Calculated properties

wurtzite GaN [P63mc] (-2% (0001) biaxial strain) was studied in DFT-PBEsol, where its Voigt–Reuss–Hill shear modulus equals 107.8 GPa, its Young's modulus (Voigt–Reuss–Hill average) equals 277.2 GPa, its elastic stiffness coefficient c11 equals 377.8 GPa, its elastic stiffness coefficient c12 equals 160.0 GPa and its elastic stiffness coefficient c13 equals 108.2 GPa. In the lab, unstrained GaN (P63mc) shows a shear modulus of 123 GPa (isotropic average of measured elastic constants), a Young's modulus of 295 GPa (nanoindentation), a C11 of 390 GPa (single crystal, 300 K) and a C12 of 145 GPa (single crystal, 300 K). In the lab, unstrained GaN (wurtzite, P63mc) shows a C13 of 106 GPa (single crystal, bulk).
Within DFT-PBEsol, cubic Y3LaAs4 [Pm-3m] is found to have a Voigt–Reuss–Hill shear modulus of 50.37 GPa, a Young's modulus (Voigt–Reuss–Hill average) of 124.5 GPa, an ω_max(Γ) of the simulation cell of 203.4 cm^-1, a mixing enthalpy with respect to Fm-3m YAs and Fm-3m LaAs of 33.79 meV per atom, a Voigt-Reuss-Hill Poisson ratio ν_VRH of 0.236 and a longitudinal sound speed in the polycrystalline material of 4.990 km/s.
Within SevenNet-l3i5 (machine-learned potential), hexagonal Nb2WCN2 [P-6m2] is found to have a Voigt–Reuss–Hill shear modulus of 71.71 GPa, a Young's modulus (Voigt–Reuss–Hill average) of 196.8 GPa, an elastic stiffness coefficient c11 of 428.4 GPa, an elastic stiffness coefficient c12 of 228.4 GPa, an elastic stiffness coefficient c13 of 163.8 GPa and an elastic stiffness coefficient c33 of 360.4 GPa.
Within PET-OMAD-S (machine-learned potential), dolomite-type Mg0.5Cd0.5CO3 is found to have a Voigt–Reuss–Hill shear modulus of 47.88 GPa, a Young's modulus (Voigt–Reuss–Hill average) of 124.9 GPa, an ω_max(Γ) of the simulation cell of 1404 cm^-1, a mixing enthalpy with respect to R-3c CdCO3 and R-3c MgCO3 of -5.454 meV per atom, a Voigt-Reuss-Hill Poisson ratio ν_VRH of 0.304 and a longitudinal sound speed in the polycrystalline material of 6.413 km/s.